DFT results

cubic double perovskite strontium aluminum niobate | r²SCAN | electronic dielectric permittivity εel (r2SCAN meta-GGA) 4.21
rhombohedral Ti3Ge2C2 in R-3m | r²SCAN | magnetic moment 0.00 μB/atom
monoclinic Zr3N4 (zirconium(IV) nitride) in P21/m | r²SCAN | volume 12.7 Å3/atom; vs measured: Zr3N4 (I-43d): volume 10.94 Å³/atom (diffraction)
orthorhombic MnMg9O10 in Cmmm | r2SCAN+U | magnetic moment 0.00 μB/atom